{"compound": "Pt5RuGe2Si", "space_group": "Pm", "method": "GGA-PBE", "volume [Å^3/atom]": 15.5}
{"compound": "SiGe", "space_group": "R-3m", "system": "ε_[11-20] = +1%, uniaxial", "method": "Tersoff (force field)", "remark": "without LO-TO splitting", "top zone-centre optical mode [cm^-1]": 501, "observed": "Si0.5Ge0.5 (diamond-type random alloy, Fd-3m): highest zone-centre phonon 490 cm⁻¹ (film, 300 K, Raman scattering)"}
{"compound": "Ga3PAs2", "space_group": "Cm", "system": "ε_[010] = -1%, uniaxial", "method": "GLLB-SC", "calculated Eg^dir [eV]": 1.156}
{"compound": "InGaS2", "system": "nanosheet, isotropic in-plane strain of -1%", "method": "GGA-PBEsol", "remark": "doubtful", "directionally averaged hole effective mass (harmonic mean) [m_e]": 2.628}
{"compound": "ScInAlN3", "space_group": "P3m1", "method": "GGA-PBEsol", "directionally averaged hole effective mass (harmonic mean) [m_e]": 0.698, "arithmetic mean of the Voigt and Reuss shear moduli [GPa]": 127.2, "Hill-averaged Young's modulus [GPa]": 318.1, "elastic modulus C11 [GPa]": 404.9, "elastic modulus C12 [GPa]": 134.4}
{"compound": "MgCdZnSe3", "space_group": "P3m1", "method": "MS2", "CBM effective mass [m_e]": 0.14}
{"compound": "chalcopyrite ZnSnAs2", "space_group": "I-42d", "method": "WC", "remark": "doubtful", "arithmetic mean of the Voigt and Reuss shear moduli [GPa]": 29.47, "Hill-averaged Young's modulus [GPa]": 76.93, "elastic modulus C11 [GPa]": 89.38, "elastic modulus C12 [GPa]": 51.69, "elastic modulus C13 [GPa]": 53.74, "elastic modulus C33 [GPa]": 96.03, "observed": "Young's modulus 97.7 GPa"}
{"compound": "VWCO", "space_group": "R3m", "method": "PET-OMAD-S (machine-learned potential)", "min. optical phonon freq. at Γ (imag. as negative) [cm^-1]": 182.6}